Task: estimate the r2SCAN+SOC result for Sb_Pd[0] in palladium nickel antimonide (Pd3NiSb8) in No. 148 (relative to the pure elements, supercell of 24 atoms) (remark: doubtful: it includes the strain energy of another functional's geometry).
Answer: formation enthalpy 1.87 eV

Q: What does N12 give for a (101) slab of PtAuSn4 intermetallic in No. 123 (11.4 Å slab) (remark: doubtful: it includes the strain energy of another functional's geometry)?
A: The surface energy is 0.46 J/m².

Q: What does r²SCAN give for Pd3Ni7 intermetallic in No. 187?
A: The lattice constant a is 2.599 angstrom and the cell length c is 20.76 angstrom.

Q: What does SevenNet-l3i5 (machine-learned potential) give for a (001) slab of ruthenium aluminum phosphide (Ru6Al5P) in No. 71 (12.5 Å slab)?
A: The surface energy is 2.34 J/m².

Task: estimate the HSE result for a (11-20) slab of niobium gold carbide (Nb2AuC) in No. 160 (7.8 Å slab).
Answer: DOS near EF (about ±0.2 eV) 0.510 states/eV per atom

Q: What does GGA-PBEsol give for Sb_S (site 1 of 2) in Zn2STe in No. 160 (site fraction 1/8) (remark: doubtful)?
A: The total spin magnetic moment of the cell is 0.425 Bohr magnetons and the maximum spin magnetic moment on a single atom is 0.043 Bohr magnetons.

Task: estimate the r2SCAN+rVV10 result for S_Br in Y3O4Br in No. 63 (site fraction 1/4).
Answer: total spin magnetic moment of the cell 1 Bohr magnetons and maximum spin magnetic moment on a single atom 0.766 Bohr magnetons

Task: estimate the PET-OMat-S (machine-learned potential) result for TiTaPt2AlCu3 in No. 25 (remark: doubtful: the cell and its end members may not have kept one structure).
Answer: ΔE_mix vs. Pmm2 TiTaPt2Al4 and Pmm2 TiTaPt2Cu4 -7.300 meV atom⁻¹

Q: What does PBEsol+D3(BJ) give for S_Se[0] in AlPS2Se2 in No. 16 (relative to the pure elements, supercell of 24 atoms) (remark: doubtful: it includes the strain energy of another functional's geometry)?
A: The formation enthalpy is -0.56 eV.

Task: estimate the HISS result for the (11-20) surface of Zr2TiN in P63/mmc (6.3 Å film).
Answer: calculated band-gap energy 0.00 eV

Q: What does SevenNet-l3i5 (machine-learned potential) give for Ba4Co4Si3Ge in No. 107 (remark: doubtful: it relaxed to a cell whose proportions differ from the given one's by over 8%)?
A: The Debye temperature ΘD from the average sound velocity is 198.4 K.

Q: What does HSE12 give for a (101) slab of Sc3Au2Cu intermetallic in No. 123 (12.6 Å slab) (remark: doubtful: it includes the strain energy of another functional's geometry)?
A: The surface energy is 1.56 J/m².

Q: What does mBEEF give for Pb_Fe in iron fluoride (FeF3) in No. 141 (site fraction 1/8) (remark: doubtful: it includes the strain energy of another functional's geometry)?
A: The energy of substitution is 2.10 eV.

Task: estimate the HSE result for the (11-20) surface of ULa2O6 in P-3m1 (3.9 Å film).
Answer: mean NN distance 2.122 angstrom, geometric slab thickness excluding atomic radii 2.384 angstrom and shortest nearest-neighbor distance 1.958 angstrom

Task: estimate the r²SCAN result for Co substituting for Cu in AgCuIn4 in Fmmm (1 in 4).
Answer: DOS near EF (about ±0.4 eV) 0.418 states/eV per atom

Q: What does GGA-PBEsol give for FePdNi3 intermetallic in No. 2?
A: The lowest zone-center optical phonon frequency (negative if imaginary) is 123.8 cm-1.

Task: estimate the GGA-PBEsol result for a (010) slab of barium iridium oxide (Ba6IrO2) in No. 12 (8.7 Å slab).
Answer: work function 2.25 eV

Measurements on undoped LaSF (P4/nmm) find a band gap of 2.71 eV (powder, diffuse reflectance).
Task: estimate the DD-r2SCANH result for v_F[0] in LaSF in No. 194 (periodic cell with 24 atoms) (remark: doubtful: the moment doesn't fit the electron count, so bands are partly filled on this k-mesh).
Answer: calculated largest gap near EF 2.388 eV, calculated gap between the highest occupied and lowest unoccupied levels 0.000 eV, total spin magnetic moment of the cell 0.750 Bohr magnetons and maximum spin magnetic moment on a single atom 0.092 Bohr magnetons

Task: estimate the EAM (force field) result for a (110) slab of Pt2Au intermetallic in No. 139 (5.9 Å slab).
Answer: surface energy 1.06 J/m²

Q: What does r2SCAN+D3(BJ)-ATM give for a (100) slab of BaZn2Bi2 intermetallic in No. 139 (10.0 Å slab)?
A: The work function is 3.69 eV.

Task: estimate the r2SCAN+D3(BJ) result for Ag2Au2AsP3O8 in No. 6.
Answer: calculated band-gap energy 0.00 eV

Task: estimate the r²SCAN result for a (010) slab of potassium strontium ruthenium oxide (KSr2RuO5) in No. 71 (9.1 Å slab) (remark: not the ground state).
Answer: DOS near EF (about ±0.2 eV) 0.199 states/eV per atom, spin polarisation in the vicinity of the Fermi level 34.28 % and maximum spin magnetic moment on a single atom 1.547 Bohr magnetons

Task: estimate the GGA-PBEsol result for the (101) surface of SrRh2As2 in I4/mmm (7.6 Å film).
Answer: work function 4.03 eV

Q: What does HSE give for rhodium platinum germanide (RhPtGe2) in No. 31 (remark: doubtful: it includes the strain energy of another functional's geometry)?
A: The formation energy is -0.73 eV atom⁻¹.